Simulation summary

formula & space group & system & theory & result & experiment \\
\hline
Ti3HfSi4 & Pm & Pm chemical order, 30% hetero-pairs & TPSS & average DOS within approximately ±0.4 eV of the Fermi level 0.379 states/eV per atom & - \\
Mn2LaSi2 & I4/mmm & +1.5% uniaxial deformation along [110] & DFT (PBE) & electron spin polarization in an energy window around EF -18.10 %; maximum spin magnetic moment on a single atom 1.943 Bohr magnetons; total energy per atom referenced to zero strain 2.244 meV atom⁻¹; σ (uniaxial, tension positive) 2.814 GPa & unstrained Mn2LaSi2 (I4/mmm): ordered moment 2.4 μB (for Mn, roughly, the total moment in a canted structure, at 2 K, by neutron diffraction) \\
Ti2SrBaO6 & R3m & biaxially strained by -2% in the (0001) plane & DFT (PBE) & cell volume per atom 12 Å3/atom & - \\
Al2Co6NbHfTa2 & P3m1 & - & DFT (PBE) & calculated VBM–CBM gap 0.0 eV & - \\